crystal, symmetry, case, method, remark, result, expt.
Ca3AlO, Pm-3m, +0.5% uniaxial deformation along [110], DFT (PBEsol), "doubtful: the k-mesh, or the interpolation on it, may be too coarse; without LO-TO splitting", maximum zone-center phonon frequency (no LO-TO splitting) 283 1/cm, -
α-Sr2VO4, I4/mmm, +0.8% (100) biaxial strain, r2SCAN+D3(BJ)-ATM, -, average volume per atom 13.1 Å3/atom, unstrained Sr2VO4 (I4/mmm): volume = 13.22 Å³/atom (diffraction)
TiRh2Zn, Fm-3m, -, DFT-LDA, doubtful: it includes the strain energy of another functional's geometry, formation energy from the elements -0.79 eV per atom, -
MgScNO, P4/mmm, at 2.5 gigapascals, PET-OMAD-S (machine-learned potential), -, average volume per atom 10.3 Å3/atom, -